Calculated properties

## CsInI2 [P-3m1], (10-10) surface, 13.4 Å film
GGA-PBE results
mean nearest-neighbour distance: 3.494 Å
vertical distance between the film's topmost and bottommost nuclei: 11.08 Å
smallest interatomic separation: 3.294 Å

## SnSb2Se2Te2 [R3m]
rev-vdW-DF2 results
E_f: -0.25 eV/atom

## Li2Mg3As2Se [P4/mmm]
GGA-PBEsol results
lattice constant a: 3.867 Å
unit cell dimension c: 9.859 Å

## CoPd [C2/m], (001) surface plane, 13.1 Å film
BLYP results
net magnetization: 1.11 μB/atom

## tetragonal LaVO4 [I41/amd], (100) surface, 3.8 Å film
r²SCAN results
remark: doubtful: it includes the strain energy of another functional's geometry
surface energy per unit area: 0.58 J m⁻²

## Ba2Si [Fm-3m], (111) surface plane, 9.3 Å film
r²SCAN results
electron affinity: 1.61 eV

## V2AlC MAX phase [P63/mmc], (11-20) surface, 4.3 Å film
SCAN results
DOS within ~0.2 eV of E_F: 0.463 states/eV per atom

## ordered Mg2Hf0.5Zr0.5O4 [C2/m], neutral Hf-on-Mg antisite (Hf_Mg) (4-fold site), 28-atom cell
HSE results
calculated width of the largest electronic gap close to E_F: 4.612 eV
calculated gap between the highest occupied and lowest unoccupied levels: 0.790 eV

## ordered Sr0.5Ca1.5ZnWO6 [P1]
PET-OMAD-S (machine-learned potential) results
average volume per atom: 11.8 Å³/atom

## Pd3Ni [C2/c], (001) surface plane, 4.4 Å film
r²SCAN results
calculated bandgap energy: 0.00 eV

## Ga4AsSb3 [P3m1], neutral As-on-Ga antisite (site 4 of 4), 32-atom cell, from the pure elements
PET-OMat-S (machine-learned potential) results
ΔE_f: 1.27 eV

## hexagonal graphite (C), neutral monovacancy (V_C) (site 2 of 2), 36-atom cell, from the pure elements
rev-vdW-DF2 results
ΔE_f: 7.80 eV

## Lu2Zn17 [R-3m]
r²SCAN results
E_f: -0.24 eV/atom

## CoFe [Cmmm], (010) surface plane, 6.0 Å film
GGA-PBEsol results
net magnetization: 2.19 μB/atom

## YScAl2O6 [R3]
r2SCAN+rVV10 results
average volume per atom: 10.5 Å³/atom

## MgIn5 [P-62m], (10-10) surface plane, 10.1 Å film
GGA-PBE results
mean nearest-neighbour distance: 3.230 Å
vertical distance between the film's topmost and bottommost nuclei: 8.053 Å
smallest interatomic separation: 3.194 Å

## BaZrFe4P4 [C2/m]
GGA-PBE results
remark: without LO-TO splitting
highest-frequency Γ mode without LO–TO splitting: 427 cm^-1

## Pd2In3 [P-3m1], substitutional Sn impurity at the In site (Sn_In) (11-fold site), 1 in 18
GGA-PBE results
lattice constant a: 4.626 Å
unit cell dimension c: 5.605 Å
mean dopant–neighbour distance over the 11 closest atoms: 3.069 Å
change in average atomic volume: 0.399 %

## ordered Ge0.75Si0.25 [P3m1], substitutional Al impurity at the Si site (Al_Si), 1 in 9
GGA-PBEsol results
substitution energy E_sub: 0.23 eV

## GeSi5 [P3m1], (11-20) surface, 5.8 Å film, hydrogen-capped
GGA-PBEsol results
centre-to-centre vertical distance between the film's highest and lowest atoms other than hydrogen: 3.891 Å
shortest distance between non-H atoms: 2.338 Å

## orthorhombic W2C, (001) surface plane, 5.2 Å film
GGA-PBE results
remark: doubtful: it includes the strain energy of another functional's geometry
surface energy per unit area: 3.12 J m⁻²

## Heusler Co2MnGa, (110) surface plane, 6.0 Å film
GGA-PBEsol results
work function φ: 4.74 eV

## NbCoPb [Imm2], substitutional Fe impurity at the Co site (Fe_Co), under +3% of biaxial strain in the (110) plane, 25% Fe
GGA-PBEsol results
total spin moment m_s of the cell: 0.983 Bohr magnetons
maximum site-projected spin moment: 1.128 Bohr magnetons

## rutile WO2, (001) surface plane, 8.0 Å film
GGA-PBE results
work function φ: 3.50 eV
lab value: WO2 (P21/c): work function 4.95 eV

## MgSnAs2 [R3m], (11-20) surface plane, 6.4 Å film
BLYP results
remark: doubtful: it includes the strain energy of another functional's geometry
surface energy per unit area: 0.42 J m⁻²

## zinc-blende GaAs [F-43m], (110) surface, 8.1 Å film
DFT-LDA results
calculated bandgap energy: 0.99 eV
lab value: bulk GaAs (F-43m): band gap 1.4 eV (300 K)

## CoSbS [P2_13]
PET-OMat-S (machine-learned potential) results
average volume per atom: 16.6 Å³/atom
lab value: CoSbS (Pmn21): volume 17.15 Å³/atom (diffraction)

## TaMo3S8 [P-6m2], substitutional Br impurity at the S site (Br_S) (site 3 of 4), 1 in 24
rev-vdW-DF2 results
DOS within ~0.4 eV of E_F: 0.324 states/eV per atom

## AlGaSb2 [P-4m2]
PET-OMat-S (machine-learned potential) results
highest Γ-point phonon frequency of the simulation cell: 318.8 cm^-1
ΔE_mix vs. F-43m GaSb and F-43m AlSb: 1.929 meV per atom

## 1T-RhTe2 [P-3m1], (10-10) surface plane, 10.2 Å film
GGA-PBEsol results
remark: doubtful
DOS within ~0.2 eV of E_F: 0.470 states/eV per atom

## GaAl2 [I4/mmm]
SCAN results
remark: doubtful: it includes the strain energy of another functional's geometry
E_f: 0.02 eV/atom

## Ta3NbN4O4 [P1]
GGA-PBEsol results
avg. distance from Nb to its 7 NNs: 2.089 Å